First-principles data

Compound & Space group & Case & Method & Remark & Result & observed \\
\hline
VTiN$_2$ & R$\bar{3}$m & - & TM & - & density of states within about 0.2 eV of the Fermi level 0.571 states/eV per atom & - \\
CoFCl & P2$_1$/m & spins up-down-up-down & hybrid DFT (HSE06) & - & calculated band gap 4.14 eV & - \\
W$_6$NbTa & P4/mmm & +2% biaxial strain in the (001) plane & DFT (PBEsol) & doubtful: the k-mesh, or the interpolation on it, may be too coarse & density of states within about 0.2 eV of the Fermi level 0.368 states/eV per atom & - \\
butter of arsenic (AsCl$_3$) & R$\bar{3}$ & at 1.5 GPa & HSE06+D3 & without LO-TO splitting & highest zone-center phonon 409 cm⁻¹ & - \\
VNbCu$_2$O$_6$ & R3 & -1.5% uniaxial strain along [0001] & WC & doubtful & electron effective mass 2.00 electron masses & - \\
HfZrSbAs & P-3m1 & - & DFT (LDA) & doubtful: it includes the strain energy of another functional's geometry & energy relative to the P-6m2 order 1.209 meV/atom & - \\
B8 aluminium arsenide & - & -2% uniaxial strain along [0001] & OFR2 & - & density of states within about 0.2 eV of the Fermi level 0.148 states/eV per atom; energy relative to the unstrained cell 2.681 meV/atom; uniaxial stress, positive in tension -2.702 GPa & - \\
AlInN$_2$ & P$\bar{3}$m1 & - & hybrid DFT (HSE06) & - & calculated band gap 2.19 eV & Al0.5In0.5N (alloy, wurtzite, P63mc): optical gap = 2.56 eV (film, sputtered on sapphire, degenerate n-type 10^20-10^21 cm-3, Burstein-Moss shifted) \\
Pt$_2$SnHfS$_8$ & P2/m & - & HISS+SOC & - & calculated band gap 0.83 eV & - \\
Hg4SiGe3 & R3m & on the lattice of Sn4SiGe3 & DFT (PBEsol) & - & density of states within about 0.2 eV of the Fermi level 0.349 states/eV per atom & - \\
MoVSe$_3$Te & Cm & - & SevenNet-l3i5 (machine-learned potential) & doubtful: it includes the strain energy of another functional's geometry & formation energy -0.54 eV per atom & - \\
Sr3Ge2O7 & I4/mmm & -3% uniaxial strain along [110] & MACE-MPA-0 (machine-learned potential) & - & volume 12.4 Å³ per atom & - \\
Re$_2$SiGe & P2$_1$ & - & hybrid DFT (HSE06) & - & volume 14.0 Å³ per atom & - \\
Al$_3$PtIr$_2$ & P4/mmm & - & DFT (LDA) & - & elastic constant C33 281.6 GPa; elastic constant C44 113.9 GPa; Poisson's ratio (Hill average) 0.313; longitudinal speed of sound in a polycrystal 5.263 km/s; transverse speed of sound in a polycrystal 2.744 km/s; elastic Debye temperature 383.8 K & - \\
kesterite-type copper zinc tin selenide & - & - & PET-MAD-S 1.6 (machine-learned potential) & - & volume 23.2 Å³ per atom & Cu2ZnSnSe4 (I-42m): volume = 22.93 Å³/atom (diffraction) \\
SnZrSe$_2$S$_2$ & P$\bar{4}$ & - & DFT (LDA) & doubtful & hole mass (harmonic mean over directions) 1.385 m_e & - \\